Simulation summary

Within HSE06, B$_4$InNP$_4$ (space group R3m) is found to have a mean atomic volume of 12.6 A^3/atom.
Experimentally, Cl6NS2Sb (Immm) at ambient pressure has a volume of 26.22 Å³/atom (diffraction). Cl$_6$NS$_2$Sb (space group Immm) (at p = 2 GPa) was studied in PET-OMat-S+D3(BJ) (machine-learned potential), where its mean atomic volume equals 22.9 A^3/atom.